Computed values

lithium barium arsenide (LiBaAs) (P6_3/mmc) was studied in DFT-PBEsol (remark: doubtful), where its average electronic part of the relative permittivity equals 9.867, its mean κ_lat (T = 300 K) equals 2.275 W/(m K), its κ_lat ⊥ c at room temperature equals 2.318 W/(m K), its lattice thermal conductivity in the c direction at room temperature equals 2.188 W/(m K), its κl,avg (300 K, no isotope scattering) equals 2.294 W/(m K) and its mean long-wavelength refractive index equals 3.141. Within WC, marcasite FeS2 (Pnnm) is found to have a theoretical smallest direct gap of 1.141 eV. Within LDA (VWN), Y2TiIn2 intermetallic (Immm) (at the lattice parameters of Y2ScIn2) is found to have a density of electronic states g(E) within roughly 0.2 eV on either side of the Fermi level of 1.228 states/eV per atom, a spin polarization P close to the Fermi level of 16.11 % and a maximum local spin moment of 0.886 μB. TiTa3 intermetallic (P4/nmm) (at the lattice parameters of TiV3) was studied in DFT-PBEsol, where its avg. NN distance rNN equals 2.612 Å and its avg. 1NN shell distance (Ta site) equals 2.759 Å. gallium aluminum antimonide (GaAl2Sb3) (C222_1) was studied in PET-OMAD-S (machine-learned potential), where its ΘD (elastic) equals 266.0 K. SrMgPtGe2 (I-4m2) was studied in DFT-r2SCAN (remark: without LO-TO splitting), where its highest-frequency Γ mode without LO–TO splitting equals 290 1/cm. Within DFT-PBEsol, AlGa3AsSb3 (Pmm2) is found to have a lowest optical-branch frequency at the BZ center (negative for an imaginary mode) of 51.03 1/cm, a mean κ_lat (T = 300 K) of 20.41 W/(m K) and a κl,avg (300 K, no isotope scattering) of 20.73 W/(m K). Within PET-OMAD-S (machine-learned potential), SnPb2S2Te (P-3m1) (+1.2% [0001] uniaxial strain) is found to have a strain energy Es of 0.479 meV/atom and a uniaxial stress (+ tensile, − compressive) of 0.484 GPa. NbV3Pd8 (C2/m) was studied in PET-OMat-S (machine-learned potential), where its lowest optical-branch frequency at the BZ center (negative for an imaginary mode) equals 98.38 1/cm. Within DFT (LDA), CuAuAg4 intermetallic (C2/m) is found to have a V/N of 15.5 Å³ per atom. Within DFT-r2SCAN, GaInNAs (Pmc2_1) is found to have a lattice parameter along the a axis of 3.815 Å, a unit cell dimension b of 6.543 Å, a unit-cell parameter c of 5.985 Å, a density of 6.079 g/cm3 and an avg. NN distance rNN of 2.144 Å. scandium titanium phosphide (ScTiP2) (P4/mmm) was studied in r2SCAN+SOC, where its V/N equals 17.0 Å³ per atom. Within PET-OMat-S (machine-learned potential), calcium cadmium zinc selenide (CaCdZn2Se4) (Pmm2) is found to have a V/N of 27.9 Å³ per atom. gallium aluminum phosphide (GaAl2P3) (Immm) was studied in DFT-PBEsol (remark: without LO-TO splitting), where its highest-frequency Γ mode without LO–TO splitting equals 311 1/cm. AlBP2 (Pmn21) (+0.8% uniaxial strain along [001]) was studied in DFT-HSE06, where its theoretical band-gap energy equals 1.29 eV. Within TM, TaNb2W3 intermetallic (P2/m) is found to have a density of electronic states g(E) within roughly 0.4 eV on either side of the Fermi level of 0.780 states/eV per atom. Within MACE-MPA-0 (machine-learned potential), Y3RuNi2 intermetallic (P4/mmm) (remark: without LO-TO splitting) is found to have a highest-frequency Γ mode without LO–TO splitting of 179 1/cm. Within DFT-r2SCAN, B3P2Sb (Imm2) (uniaxially strained by +3.6% along [100], zero transverse strain) is found to have a strain energy Es of 16.81 meV/atom and a uniaxial stress (+ tensile, − compressive) of 10.75 GPa. AgCu5Sn2 intermetallic (Amm2) was studied in DFT-PBEsol, where its lowest optical-branch frequency at the BZ center (negative for an imaginary mode) equals 60.92 1/cm. ScLaO2S (P4mm) was studied in PET-OMat-S (machine-learned potential), where its B0 equals 90 GPa. Within DFT-r2SCAN, CaPdCu2 intermetallic (R3m) is found to have a density of electronic states g(E) within roughly 0.2 eV on either side of the Fermi level of 0.354 states/eV per atom and a Fermi velocity averaged over the Fermi surface of 7.401 10⁵ m/s. Within MACE-MPA-0 (machine-learned potential), PdNiRh4La2B2 (I4/mmm) is found to have a lowest optical-branch frequency at the BZ center (negative for an imaginary mode) of 33.98 1/cm. In the lab, Mo (Im-3m) shows a product of resistivity and mean free path of 6.2 10⁻¹⁶ Ω m² (film, 295 K, by Fuchs' model, Fuchs-Sondheimer fit of resistivity against thickness). In the lab, unstrained Mo (Im-3m) shows a plasma energy of 5.78 eV (from infrared Drude fit, optical). Within r2SCAN+D3(BJ), bcc Mo (biaxial ε∥ = +0.8%, (110) plane) is found to have a density of electronic states g(E) within roughly 0.2 eV on either side of the Fermi level of 0.569 states/eV per atom, a Fermi velocity averaged over the Fermi surface of 8.275 10⁵ m/s, an intraband plasma frequency ωp (isotropic average) of 8.716 eV, an orientation-averaged ρλ product of 6.182 10⁻¹⁶ Ω m², a strain energy Es of 2.889 meV/atom and a mean in-plane normal stress in the tension-positive convention of 3.682 GPa. ordered Mo0.25W0.75O3 (Pm) was studied in optB86b-vdW, where its V/N equals 14.1 Å³ per atom. Within DD-r2SCANH, scheelite-type WBaO4 (I4_1/a) (biaxial ε∥ = +3%, (001) plane) is found to have a theoretical smallest direct gap of 7.936 eV. Within DFT (LDA), CsLiZnS2 (C2/c) is found to have a theoretical band-gap energy of 2.95 eV. Within DFT-HSE06, RuAsTe (P2_1/c) is found to have a theoretical band-gap energy of 1.70 eV. Within DFT-r2SCAN, La2Ta3NbRu6 intermetallic (I4mm) is found to have a density of electronic states g(E) within roughly 0.4 eV on either side of the Fermi level of 0.553 states/eV per atom and a Γ-point frequency of the computational cell's topmost phonon branch of 242.7 1/cm. Within r2SCAN+SOC, YV2Ga2 intermetallic (I4/mmm) (under an applied pressure of 20 GPa) is found to have a V/N of 15.3 Å³ per atom. Within DFT-r2SCAN, scandium gallium aluminum nitride (ScGa2AlN4) (P-42m) (biaxial ε∥ = -1.6%, (100) plane) is found to have a theoretical band-gap energy of 3.01 eV. Within LAK, TiPt6Pd intermetallic (P4/mmm) ((001) biaxial strain, ε∥ = +2%, ε⊥ = 0) is found to have a density of electronic states g(E) within roughly 0.2 eV on either side of the Fermi level of 0.890 states/eV per atom. Within DFT-r2SCAN, SnCdPbMgTe4 (P2/m) is found to have a Γ-point frequency of the computational cell's topmost phonon branch of 172.8 1/cm and an energy of mixing ΔE_mix (reference states: Pb2CdSnTe4 and Mg2CdSnTe4, both in space group P2/m) of 8.550 meV/atom.